First-principles data

1. Sc2TiGa9 in P4/mmm, Al substitutional on Ga (site 4 of 4), on 1 of 18 sublattice sites: DFT (r2SCAN) lattice constant a 4.028 Å, lattice constant c 12.10 Å, mean distance from the doped site to its 12 nearest neighbours 2.840 Å, change in volume per atom -0.118 %
2. GaAlAsSb in P3m1: DFT (r2SCAN) lattice constant a 4.182 Å, lattice constant c 20.53 Å
3. In2BSb3 in I-4m2: DFT (r2SCAN) lattice constant a 4.267 Å, lattice constant c 19.09 Å
4. AgNCO in Cmcm, Zn substitutional on Ag, with 12.5% zinc: r²SCAN+D3(BJ) lattice constant a 3.381 Å, lattice constant b 10.81 Å, lattice constant c 6.143 Å, mean distance from the doped site to its 2 nearest neighbours 1.979 Å, change in volume per atom -4.723 %
5. YGe2NbO6 in Amm2: hybrid DFT (HSE06) lattice constant a 7.915 Å, lattice constant b 6.286 Å, lattice constant c 6.100 Å, density 4.629 g/cm³, mean distance to the nearest neighbour 1.901 Å, shortest distance between two atoms 1.778 Å
6. MgV2O5 in Cmcm: DFT (r2SCAN) lattice constant a 3.666 Å, lattice constant b 10.01 Å, lattice constant c 10.99 Å; vs measured: a = 3.692 Å (X-ray diffraction, on the paper's own axes)
7. SrIrBN in P4/nmm, O substitutional on N, on 1 of 8 sublattice sites: DFT (r2SCAN) lattice constant a 3.783 Å, lattice constant c 7.991 Å, mean distance from the doped site to its nearest neighbour 1.419 Å, change in volume per atom -0.287 %
8. Cs2Rb2OAt2 in I4/mmm: hybrid DFT (HSE06) lattice constant a 5.784 Å, lattice constant c 19.28 Å, density 4.492 g/cm³, mean distance to the nearest neighbour 3.128 Å, shortest distance between two atoms 2.749 Å